Calculated properties

formula, symmetry, system, theory, remark, B0 [GPa], experiment
TiO₂, Pbcn, in the GeO₂ lattice, PET-OMat-S (machine-learned potential), -, 296, unstrained TiO2 (Pbcn): bulk modulus = 206 GPa (quasi-hydrostatic compression in a laser-heated diamond anvil cell)
PdAl, R-3m, -, PBEsol, -, 158, -
LuIn₃, Pm-3m, -, r2SCAN, -, 62, -
TaMo3N4, P-3m1, -, MACE-MPA-0 (machine-learned potential), -, 421, -
MnFePdPt, Pmm2, -, PET-OMat-S (machine-learned potential), not the ground state, 157, -
Rb₂InGaSe₄, I-42m, -, PBEsol, -, 23, -
YAlN₂, P4/mmm, in the YScN₂ lattice, SevenNet-0 (machine-learned potential), -, 157, -
AuLi3, Pm-3m, -, PET-OMAD-S (machine-learned potential), -, 31, -
MnCoNi₆, Pmm2, -, MEAM (force field), -, 187, -
cubic PbHfO₃, Pm-3m, -, vdW-DF, -, 154, "PbHfO3 (orthorhombic perovskite, Pbam): bulk modulus = 142 GPa"
CrW₂CN₂, Amm2, -, PET-OMat-S (machine-learned potential), -, 320, -
SnGeC₁₄, Amm2, -, GFN1-xTB (tight binding), -, 374, -
HfZr₃O₈, P-42m, -, PBEsol, -, 195, -
Li₂Ge₅, P4/mbm, -, PET-OMAD-S (machine-learned potential), -, 59, -
TiPt₂NiSi₄, Pm, -, PET-OMat-S (machine-learned potential), -, 151, -
InGaSb₂, P3m1, -, r²SCAN+rVV10, -, 49, -